Computed values

Crystal & Symmetry & System & Functional & Remark & Result & measured \\
\hline
Ba$_{6}$PtAg & C2, no. 5 & - & DFT-r2SCAN & the magnetic order is undecided & magnetic moment 0.1 μ_B/atom & - \\
SiTe & Cmc2$_{1}$, no. 36 & - & r²SCAN+D4 & - & magnetic moment 0.0 μ_B/atom & - \\
Sc$_{4}$PtZn$_{3}$ & Pmmm, no. 47 & - & DFT-r2SCAN & - & formation energy from the elements -0.7 eV/atom & - \\
BiGeSbO$_{6}$ & P312, no. 149 & - & G0W0 from r²SCAN (with r²SCAN's spin-orbit coupling added) & - & calculated min. direct gap (G0W0, incl. SOC) 4.13 eV; calculated ΔE$_{g}$ (direct minus fundamental, SOC-corrected G0W0) 0.34 eV & - \\
eta-Mn$_{3}$N$_{2}$ & - & (114) surface plane & DFT-r2SCAN & - & specific surface energy 1.7 J m-2 & - \\
Zr3GeO8 & I-42m & - & DFT-r2SCAN & - & static dielectric constant 23 & - \\
HgGaAlSe$_{4}$ & I-4, no. 82 & - & r²SCANh & - & average volume per atom 26 Å³/atom & - \\
BaRh$_{2}$Ga$_{3}$ & Cmcm, no. 63 & - & isotropic Eliashberg theory in r²SCAN & - & T$_{c}$ (isotropic Migdal–Eliashberg) 0.2 K & - \\
ilmenite-type MgGeO$_{3}$ & - & - & optB86b-vdW & - & density 4.87 g cm⁻³; energy above the lowest-energy combination of other phases -9 meV atom⁻¹ & density = 4.97 g/cm³ (ilmenite) \\
Zr$_{3}$AuS & Cmcm, no. 63 & temperature: 300, mass of: Au, mass: 91.2 & Boltzmann equation in r²SCAN+rVV10, with Au's mass set to 91.2 & without scattering by electrons; metallic, and in good metals electrons carry most of the heat; the lattice part leaves out scattering by electrons, so may be too high & κ$_{L}$ along b at 300 K (r2SCAN, phonon BTE, modified mass for one element) 2.57 W/m·K; c-axis lattice thermal conductivity at 300 K from the Boltzmann transport equation in r2SCAN with the atomic mass of one element altered 4.79 W/m·K & - \\
LaFeSi & P4/nmm & - & r²SCAN, with independent particles & - & imaginary part of the film's refractive index at 365 nm 2.24; refractive index n of the film at 365 nm 2.42 & - \\
HfIr$_{2}$ & I4$_{1}$/amd, no. 141 & - & r²SCAN+rVV10 & - & formation energy from the elements -0.9 eV/atom & - \\
Ni$_{5}$SnSe$_{2}$ & I4/mmm, no. 139 & gap: HSE06, wavelength: 193, period: 100, width: 30, height: 150 & PBEsol, with independent particles & - & refractive index n of the film at 193 nm 1.81; imaginary part of the film's refractive index at 193 nm 1.44 & - \\
Ag$_{2}$InGaTe$_{4}$ & I-4, no. 82 & - & DFT-HSE06 & - & largest principal value of the lattice thermal conductivity tensor at 300 K (HSE06, phonon BTE) 2.03 W/m·K & - \\
ScHfN & P-6m2, no. 187 & - & r²SCAN, from the optical spectrum & - & Drude plasma energy ħω_p 2.45 eV & - \\
La5SiTe4 & I4/m & - & r²SCAN+rVV10 & - & density 6.17 g cm⁻³; energy above the lowest-energy combination of other phases 9 meV atom⁻¹; cohesive energy E$_{c}$ 5.29 eV/atom; DOS at E$_{F}$ 0.54 per eV per atom & - \\
Mn2Fe5Al & P4/mmm & - & DFT-r2SCAN & - & calculated band gap 0.0 eV & - \\
V$_{2}$O$_{3}$ & C2/c, no. 15 & - & r²SCAN+U & - & calculated min. direct gap 0.87 eV & band gap = 0.75 eV (monoclinic, antiferromagnetic insulator, single crystal, optical conductivity) \\
P2H & C2/m & - & optB88-vdW & - & formation energy from the elements 0.0 eV/atom & P4H2 (phase not stated): formation enthalpy = 28.84 kJ/mol (298 K) \\
V$_{3}$MoO$_{6}$ & R32, no. 155 & - & DFT-HSE06 & - & calculated min. direct gap 0.80 eV & - \\
NiTaO$_{4}$ & I4$_{1}$md, no. 109 & - & r²SCAN with the gap of HSE06, with independent particles & - & imaginary part of the film's refractive index at 365 nm 0.68; refractive index n of the film at 365 nm 2.20 & - \\
WNi2 & Immm & (013) surface, no spin & DFT-r2SCAN & - & vacuum work function 5.0 eV & - \\
Zn3SeS2 & Cc & - & G0W0 from r²SCAN & - & calculated G₀W₀ quasiparticle gap to which the spectrum is aligned 3.37 eV; calculated E$_{g}$ (G0W0) 3.37 eV & - \\
orthorhombic ZnSiN2 & Pna21 & - & Meep, on r²SCAN with the gap of HSE06 & - & WGP extinction ratio at 193 nm 7.2 dB; wire-grid transmittance T at λ = 193 nm 48 % & - \\